compound & space group & case & functional & result & expt. \\
\hline
Na2FeO3 & C2/c & - & r2SCAN+U & cell volume per atom 12 Å³/atom & - \\
monoclinic Ba2CoGeO6 & C2 & - & r2SCAN+U & cell volume per atom 14 Å³/atom & - \\
hexagonal Au2GaMg & P63/mmc & - & PBE & ΔE_f -0.4 eV atom⁻¹ & - \\
orthorhombic As2SSe2 & Cmc21 & - & optB88-vdW & cell volume per atom 27 Å³/atom & - \\
trigonal MoP3S2 & P-3m1 & - & r2SCAN & high-frequency relative permittivity 10.94 & - \\
P2S9 & P1 & - & r2SCAN+D4 & cell volume per atom 25 Å³/atom & - \\
monoclinic Fe5H3O8 & Cm & - & r2SCAN & cell volume per atom 9 Å³/atom & - \\
tetragonal B4Fe4ScY & P4/mmm & - & r2SCAN & theoretical density 5.95 g/cc; E_compound − E_competing phases 56 meV/atom; E_coh 5.56 eV atom⁻¹; total DOS at the Fermi energy 0.34 per eV per atom & - \\
monoclinic Ba2O6PoPu & C2/m & - & r2SCAN & magnetic moment 0.0 μB/atom & - \\
hexagonal TaTe3Tl & P63/mmc & - & r2SCAN & theoretical density 7.73 g/cc; E_compound − E_competing phases 56 meV/atom; E_coh 3.70 eV atom⁻¹; total DOS at the Fermi energy 0.37 per eV per atom & - \\
rhombohedral B4CGeV4 & R3m & - & r2SCAN & theoretical density 5.91 g/cc; E_compound − E_competing phases 95 meV/atom; E_coh 6.13 eV atom⁻¹; total DOS at the Fermi energy 0.53 per eV per atom & - \\
C15b CaMgNi4 & - & - & PBE & cell volume per atom 14 Å³/atom & - \\
BaSrCa2Te4 & P4/nmm & - & r2SCAN & theoretical density 4.58 g/cc; E_coh 4.10 eV atom⁻¹ & - \\
rhombohedral B6O & R-3m & - & r2SCAN & theoretical density 2.62 g/cc; E_compound − E_competing phases -41 meV/atom; E_coh 6.47 eV atom⁻¹ & density 2.601 g/cm³ \\
rhombohedral Ca2Pd9Zn8 & R-3m & - & r2SCAN & ΔE_f -0.6 eV atom⁻¹ & - \\
tetragonal FeO4S & P42/mmc & - & r2SCAN+U & theoretical density 2.09 g/cc & FeO4S (orthorhombic): density 3.65 g/cm³ (298 K) \\
HoClF2 & P42/mnm & - & r2SCAN & theoretical density 4.69 g/cc; E_compound − E_competing phases 64 meV/atom & - \\
tetragonal Ga2SrTe4 & I422 & - & HSE06 & computed minimum vertical gap between the valence and conduction bands 1.32 eV & Ga2SrTe4 (I4/mcm): band gap 0.93 eV (powder, 295 K, diffuse reflectance) \\
orthorhombic F5FeK2 & Pnma & - & r2SCAN+U & magnetic moment 0.0 μB/atom & - \\
NaAgTiF6 & P-31c & compare: mixture & LDA & band gap calculated within the local density approximation 2.42 eV & - \\
orthorhombic AgCoKTe2 & Cccm & - & r2SCAN+rVV10 & cell volume per atom 28 Å³/atom & - \\
trigonal AsMgO6Sb & P312 & - & HSE06 & computed minimum vertical gap between the valence and conduction bands 4.71 eV & - \\
C14 V2Zr & - & - & r2SCAN & theoretical density 6.28 g/cc; E_compound − E_competing phases 48 meV/atom; E_coh 4.96 eV atom⁻¹; total DOS at the Fermi energy 1.14 per eV per atom & V2Zr (Fd-3m): density 6.4 g/cm³ \\
cubic As6Hf4Os7 & Im-3m & - & PBE & magnetic moment 0.0 μB/atom & - \\